First-principles data

Q: What does PBE give for TlNd in No. 63?
A: The ΔHf is -0.35 eV atom⁻¹.

Q: What does r2SCAN+U give for MnBO3 in No. 148?
A: The energy above the lowest-energy combination of other phases is 14 meV/atom.

Q: What does PBE give for WSe2 in C2/m?
A: The V/N is 25.4 Å³/atom.
In experiments on WSe2 (P63/mmc), the volume is 20.15 Å³/atom (diffraction).

Q: What does r2SCAN give for CrMnLa2O6 in No. 14?
A: The ΔHf is -3.07 eV atom⁻¹.

Task: estimate the PBE result for Ir2Hf3 in No. 127.
Answer: V/N 19.3 Å³/atom

Task: estimate the DD-r2SCANH with spin-orbit coupling result for RhNbO4 in P-421m.
Answer: bandgap difference (lowest direct − fundamental, DD-r2SCANH) 0.05 eV

Q: What does r2SCAN give for BaRh5SnGe2 in Cmcm?
A: The magnetic moment is 0.00 μB per atom.

Task: estimate the r2SCAN result for MnCs2PF in No. 129.
Answer: theoretical Eg 0.74 eV

Task: estimate the r2SCAN result for Fe5B2 in No. 15.
Answer: magnetic moment 1.66 μB per atom

Q: What does r2SCAN+rVV10 give for NaKP3 in No. 69?
A: The rigidity modulus is 8 GPa and the Young's modulus E is 22 GPa.

Q: What does PBE give for Pt2Si in I4/mmm?
A: The V/N is 15.8 Å³/atom.
In the lab, Pt2Si (I4/mmm) shows a volume of 15.49 Å³/atom (diffraction).

Task: estimate the r2SCAN+D4 result for PO2Cl3 in P21.
Answer: ΔHf -1.06 eV atom⁻¹